r2SCAN meta-GGA gives MnSnGe (I4mm) a cell volume per atom of 19.2 Å^3/atom.
N12 predicts that Cs4Na2SbP (P-6m2) has a cell volume per atom of 42.4 Å^3/atom.
rigid-ion Morse (force field) gives SrCu2O2 (I41/amd) (under biaxial strain of +1% in the (001) plane) (remark: doubtful: it relaxed to a cell whose proportions differ from the given one's by over 8%) a cell volume per atom of 13.9 Å^3/atom.
PET-OMat-S (machine-learned potential) predicts that Cu2ZnTiS2Se2 (Fmm2) has a cell volume per atom of 20.8 Å^3/atom.
MS2 predicts that TiFe3Al2 (P4/mmm) (-3.6% biaxial strain in the (001) plane) has a cell volume per atom of 11.9 Å^3/atom.
DFT (PBEsol) predicts that TiGeSe (P4/nmm) (uniaxial strain ∥ [100]: -0.5%) has a cell volume per atom of 16.5 Å^3/atom.
DFT (PBEsol) predicts that WRu8 (I4/mmm) has a cell volume per atom of 13.6 Å^3/atom.
DFT (PBEsol) gives SrLa2Zn3Ag3 (P-62m) a cell volume per atom of 23.3 Å^3/atom.
r2SCAN meta-GGA gives Ti2Sn (P63/mmc) (under biaxial strain of +2.4% in the (10-10) plane) a cell volume per atom of 18.7 Å^3/atom. Measurements on unstrained Ti2Sn (P63/mmc) find a volume of 17.81 Å³/atom (diffraction).
HSEsol+SOC predicts that CaOF (C2/m) has a cell volume per atom of 12.7 Å^3/atom.
PET-OMAD-S (machine-learned potential) gives Cu2HgGeS3Se (Cm) a cell volume per atom of 20.2 Å^3/atom.
SCAN predicts that TiMoCN (R3m) has a cell volume per atom of 10.0 Å^3/atom.
GFN1-xTB (tight binding) gives W4S3Se5 (Pm) (under biaxial strain of -1.6% in the (001) plane) (remark: doubtful: it relaxed to a cell whose proportions differ from the given one's by over 8%) a cell volume per atom of 17.6 Å^3/atom.
HSE06 hybrid DFT gives AuRh7 (Fm-3m) (uniaxial strain ∥ [110]: -1.2%) a cell volume per atom of 13.9 Å^3/atom.
DFT (PBEsol) predicts that Th3P4-type La3S4 has a cell volume per atom of 22.8 Å^3/atom. In the lab, La3S4 (I-43d) shows a volume of 23.76 Å³/atom (diffraction).
DFT (PBEsol) predicts that MnFePtNi9 (P4mm) (under biaxial strain of -1.2% in the (001) plane) has a cell volume per atom of 10.9 Å^3/atom.
DFT (PBEsol) predicts that Pt7AuSn (Imm2) has a cell volume per atom of 15.7 Å^3/atom.
r²SCAN+SOC gives BaSrHfS4 (Cmmm) a cell volume per atom of 26.7 Å^3/atom.
r²SCAN+D3(BJ)-ATM predicts that Y6Au4AlGa (Cmmm) has a cell volume per atom of 22.9 Å^3/atom.
rev-vdW-DF2 gives Pb5SiC4 (R3m) a cell volume per atom of 19.2 Å^3/atom.
HSE06 hybrid DFT gives In4CuO7 (C2/m) a cell volume per atom of 13.7 Å^3/atom.
MACE-MPA-0 (machine-learned potential) predicts that FeIr2Zn (P4/mmm) (remark: not the ground state) has a cell volume per atom of 13.9 Å^3/atom.
r2SCAN meta-GGA gives Pb2SnTiO6 (Fm-3m) (under biaxial strain of +1.5% in the (001) plane) a cell volume per atom of 13.1 Å^3/atom.
WC gives BaPdZn3 (Pm-3m) (at 4 GPa) a cell volume per atom of 21.6 Å^3/atom.
DFT (PBEsol) gives Sc2IrCoGa4 (Amm2) (+1% biaxial strain in the (001) plane) a cell volume per atom of 16.0 Å^3/atom.
DFT (PBEsol) gives Pb2Zn2S3Te (Amm2) (P = 1 GPa) a cell volume per atom of 26.4 Å^3/atom.
DFT (PBEsol) gives A15 V3Ge (uniaxial strain ∥ [110]: +1.5%) a cell volume per atom of 13.1 Å^3/atom. As measured, unstrained V3Ge (Pm-3n) has a volume of 13.65 Å³/atom (diffraction).
r²SCAN+SOC predicts that strontium peroxide (I4/mmm) (uniaxial strain ∥ [100]: +2%) has a cell volume per atom of 14.0 Å^3/atom. In experiments on unstrained SrO2 (I4/mmm), the volume is 13.76 Å³/atom (diffraction).
r2SCAN meta-GGA gives CoNi2Ga (P4/mmm) a cell volume per atom of 11.3 Å^3/atom.
HSE06 hybrid DFT gives LiAgScAlSe4 (Ama2) a cell volume per atom of 25.7 Å^3/atom.
r²SCAN+D3(BJ) predicts that C10H10O4S2 (P-1) (P = 8 GPa) has a cell volume per atom of 7.7 Å^3/atom. In experiments on C10H10O4S2 (P-1) at ambient pressure, the volume is 10.29 Å³/atom (296 K, diffraction).
rigid-ion Morse (force field) predicts that Mg2ZrTiO6 (R3) (under biaxial strain of +1.2% in the (11-20) plane) has a cell volume per atom of 11.2 Å^3/atom.